Computed values

PtAgO<sub>2</sub> (C2/m), (110) surface, 8.8 Å thick layer | HISS | calculated bandgap energy 0.9 eV
PuZn<sub>2</sub> (Fd-3m) | HSE | calculated bandgap energy 0.0 eV
SnSSe (P6<sub>3</sub>mc), freestanding sheet, layer count 4 | r²SCAN+D3(BJ) | calculated bandgap energy 0.6 eV [measured: SnSSe (alloy, P-3m1): band gap 1.59 eV (nanostructure, diffuse reflectance)]
Cu<sub>2</sub>RhAl<sub>3</sub> (P4/mmm) | GGA-PBEsol | calculated bandgap energy 0.0 eV
Fr<sub>2</sub>NaAsBr<sub>6</sub> (Fm-3m), (110) surface, 11.7 Å thick layer | GGA-PBEsol | calculated bandgap energy 2.3 eV
Ag2GeS3 (P21/c) | ωB97X | calculated bandgap energy 6.8 eV [measured: Ag2GeS3 (Cmc21): optical gap 2.04 eV (extrapolated as for an indirect gap, at an unstated temperature, by diffuse reflectance, on a polycrystalline sample)]
Ag6InAl (R-3), (11-20) surface, 11.5 Å film | DFT-LDA | calculated bandgap energy 0.0 eV
Hf<sub>4</sub>FeSi (P4/mcc) | HSE12s | calculated bandgap energy 0.0 eV
CaAg<sub>4</sub>ZnGa<sub>2</sub> (R-3m), (10-10) surface, 5.1 Å thick layer | r²SCAN | calculated bandgap energy 0.0 eV
CaF<sub>2</sub> (Fm-3m) | DD-r²SCANH | calculated bandgap energy 12.4 eV [measured: band gap 12.0 eV]
Hf<sub>3</sub>Co<sub>2</sub>Cu<sub>3</sub> (P-62m) | GGA-PBEsol | calculated bandgap energy 0.0 eV
Pb2RuBiO6 (P21/c), (001) surface, 4.2 Å film | GGA-PBEsol (remark: not the ground state) | calculated bandgap energy 0.0 eV
Ba2YNbO6 (Fm-3m), (110) surface, 8.9 Å film | HSE06@PBE | calculated bandgap energy 3.8 eV [measured: bulk Ba2YNbO6 (Fm-3m): band gap 3.8 eV (powder, diffuse reflectance)]
CdMg<sub>2</sub>O<sub>3</sub> (Cmc2<sub>1</sub>) | PBEsol+D3 | calculated bandgap energy 1.4 eV
AlTiTaO<sub>6</sub> (P4<sub>2</sub>nm), (100) surface, 4.6 Å thick layer | GGA-PBEsol | calculated bandgap energy 3.3 eV
Ti<sub>5</sub>Rh<sub>4</sub>Pd (P4/mmm), (110) surface, 8.2 Å thick layer | HSE | calculated bandgap energy 0.0 eV
Sc<sub>2</sub>Hf<sub>2</sub>N<sub>3</sub> (C2/m), (001) surface, 10.8 Å thick layer | HISS | calculated bandgap energy 0.0 eV
Cs2Cd2SnTe4 (C2/m), (010) surface, 7.0 Å film | MS-PBEl | calculated bandgap energy 0.9 eV
Cs<sub>2</sub>PtH<sub>4</sub> (P4<sub>2</sub>/mnm) | TPSS | calculated bandgap energy 3.6 eV
SrO<sub>2</sub> (Cmcm), (100) surface, 5.2 Å thick layer | HSE12 | calculated bandgap energy 4.3 eV
Hf3TaNi2 (Fmm2), (110) surface, 6.6 Å film | HSE | calculated bandgap energy 0.0 eV
MgCo<sub>4</sub>Ge<sub>6</sub> (I-42m), (001) surface, 4.3 Å thick layer | HSE | calculated bandgap energy 0.0 eV
RbF<sub>2</sub> (I4/mmm) | HISS+SOC | calculated bandgap energy 0.0 eV
Ru<sub>5</sub>Rh (C2/m), (100) surface, 12.3 Å thick layer | r²SCAN+rVV10 | calculated bandgap energy 0.0 eV